DFT results

Q: What does HSE06 give for a neutral Mg vacancy in MgP2 (Pna21) (48-atom cell)?
A: The calculated largest spacing between adjacent energy levels near the Fermi level is 1.619 eV and the calculated gap between the highest occupied and lowest unoccupied levels is 0.169 eV.

Task: estimate the HSE06 result for BaFeS2O8 (P-3) (remark: doubtful).
Answer: calculated largest spacing between adjacent energy levels near the Fermi level 3.895 eV

Task: estimate the evGW@r2SCAN result for tantalum tetrachloride (C2/m).
Answer: calculated largest spacing between adjacent energy levels near the Fermi level 3.236 eV and calculated gap between the highest occupied and lowest unoccupied levels 3.236 eV

Task: estimate the PBEsol result for a neutral vacancy on the S sublattice (V_S) (site 1 of 3) in PbSn2S3 (P-1) (supercell size: 36 atoms).
Answer: calculated largest spacing between adjacent energy levels near the Fermi level 0.618 eV and calculated gap between the highest occupied and lowest unoccupied levels 0.618 eV

Task: estimate the DD-RSH-CAM result for CdI2-type hafnium diselenide.
Answer: calculated largest spacing between adjacent energy levels near the Fermi level 1.224 eV and calculated gap between the highest occupied and lowest unoccupied levels 1.224 eV
Measurements on it find a band gap of 1.1 eV.

Task: estimate the r2SCAN+rVV10 result for Cu substituting for Sn in SnSb2Te4 (R-3m) (1 in 4).
Answer: calculated largest spacing between adjacent energy levels near the Fermi level 0.506 eV and calculated gap between the highest occupied and lowest unoccupied levels 0.000 eV

Q: What does HSEsol give for a neutral Ga-on-Al antisite (site 3 of 3) in GaAl3N4 (Cc) (32-atom cell)?
A: The calculated largest spacing between adjacent energy levels near the Fermi level is 4.409 eV and the calculated gap between the highest occupied and lowest unoccupied levels is 4.409 eV.
Measurements on Al0.75Ga0.25N (alloy, wurtzite, P63mc) find a band gap of 5.25 eV (film, 300 K, deep-UV photoluminescence).

Task: estimate the r2SCAN result for a neutral La antisite on the Sc site (La_Sc) in lanthanum scandate (P21/m) (supercell size: 30 atoms).
Answer: calculated largest spacing between adjacent energy levels near the Fermi level 4.090 eV and calculated gap between the highest occupied and lowest unoccupied levels 4.090 eV
As measured, undoped LaScO3 (Pnma) has a band gap of 6.0 eV (onset of optical conductivity).

Task: estimate the HSE06 result for Pb3S2Se (C2/c).
Answer: calculated largest spacing between adjacent energy levels near the Fermi level 0.839 eV and calculated gap between the highest occupied and lowest unoccupied levels 0.839 eV

Q: What does TASK give for Ba substituting for Cs in CsRbAu2 (Fm-3m) (1 in 8)?
A: The calculated largest spacing between adjacent energy levels near the Fermi level is 2.176 eV and the calculated gap between the highest occupied and lowest unoccupied levels is 0.000 eV.

Q: What does HSE06 give for a neutral vacancy on the Al sublattice (V_Al) (site 3 of 3) in GaAlO3 (Cm) (supercell size: 30 atoms)?
A: The calculated largest spacing between adjacent energy levels near the Fermi level is 2.660 eV, the calculated gap between the highest occupied and lowest unoccupied levels is 1.260 eV, the net spin magnetization integrated over the cell is 3 μ_B and the maximum site-projected spin moment is 0.714 μ_B.
In experiments on GaAlO3 (alloy, R-3c), the band gap is 6.45 eV (film, XPS energy-loss onset).

Q: What does HSE06 give for Pb substituting for In in ZrAuIn (F-43m) (1 in 8)?
A: The calculated largest spacing between adjacent energy levels near the Fermi level is 0.612 eV and the calculated gap between the highest occupied and lowest unoccupied levels is 0.000 eV.

Q: What does r2SCAN give for Te substituting for Se in Ge2S3Se (Cm) (1 in 6)?
A: The calculated largest spacing between adjacent energy levels near the Fermi level is 1.707 eV and the calculated gap between the highest occupied and lowest unoccupied levels is 1.707 eV.

Task: estimate the optPBE-vdW result for Ge on the N site (Ge_N) in cesium nitrite (P3121) (16.7% Ge substitution) (remark: doubtful).
Answer: calculated largest spacing between adjacent energy levels near the Fermi level 0.991 eV

Task: estimate the HSE06 result for K substituting for Ca in CaSnO3 (R-3) (1 in 6).
Answer: calculated largest spacing between adjacent energy levels near the Fermi level 3.693 eV, calculated gap between the highest occupied and lowest unoccupied levels 0.298 eV, net spin magnetization integrated over the cell 1 μ_B and maximum site-projected spin moment 0.320 μ_B
When undoped CaSnO3 (R-3) is measured, the band gap is 4.4 eV (powder, optical absorption).

Task: estimate the HSE06 result for a neutral Al antisite on the As site (Al_As) (site 3 of 5) in Ga5Al2As5Sb2 (P1) (supercell size: 28 atoms).
Answer: calculated largest spacing between adjacent energy levels near the Fermi level 0.685 eV and calculated gap between the highest occupied and lowest unoccupied levels 0.000 eV

Task: estimate the HSE06 result for Cr on the Mo site (Cr_Mo) (next to 3 S and 3 Se) in WMo3S4Se4 (Imm2) (site fraction 1/6).
Answer: calculated largest spacing between adjacent energy levels near the Fermi level 1.075 eV and calculated gap between the highest occupied and lowest unoccupied levels 1.075 eV

Task: estimate the optB86b-vdW result for Ga4AlAs5 (Cm).
Answer: calculated largest spacing between adjacent energy levels near the Fermi level 0.692 eV and calculated gap between the highest occupied and lowest unoccupied levels 0.692 eV
Experimentally, Al0.2Ga0.8As (alloy, F-43m) has a band gap of 1.7 eV (film, host layers of quantum well solar cell).

Q: What does PBEsol give for a neutral vacancy on the Te sublattice (V_Te) (site 2 of 6) in Cd5HgTe6 (P1) (supercell size: 24 atoms)?
A: The calculated largest spacing between adjacent energy levels near the Fermi level is 0.810 eV and the calculated gap between the highest occupied and lowest unoccupied levels is 0.810 eV.

Task: estimate the HSE06 result for Zr3Pt4Sb4 (I-42m).
Answer: calculated largest spacing between adjacent energy levels near the Fermi level 1.430 eV and calculated gap between the highest occupied and lowest unoccupied levels 1.430 eV

Q: What does PBEsol give for a neutral Hg antisite on the Te site (Hg_Te) (3-fold site) in Cd2HgTe3 (C2) (supercell size: 24 atoms)?
A: The calculated largest spacing between adjacent energy levels near the Fermi level is 0.236 eV and the calculated gap between the highest occupied and lowest unoccupied levels is 0.236 eV.

Task: estimate the HSE06 result for Hg substituting for Na in NaHF2 (Pnnm) (1 in 8).
Answer: calculated largest spacing between adjacent energy levels near the Fermi level 3.860 eV, calculated gap between the highest occupied and lowest unoccupied levels 1.481 eV, net spin magnetization integrated over the cell 1 μ_B and maximum site-projected spin moment 0.527 μ_B

Task: estimate the HSE06 result for In3AlAs2Sb2 (Amm2).
Answer: calculated largest spacing between adjacent energy levels near the Fermi level 0.409 eV and calculated gap between the highest occupied and lowest unoccupied levels 0.409 eV

Task: estimate the HSE06+D3(BJ) result for a neutral vacancy on the S sublattice (V_S) (next to 1 Hf and 2 Zr) in HfZr3S4Se4 (P3m1) (supercell size: 36 atoms).
Answer: calculated largest spacing between adjacent energy levels near the Fermi level 1.548 eV and calculated gap between the highest occupied and lowest unoccupied levels 0.000 eV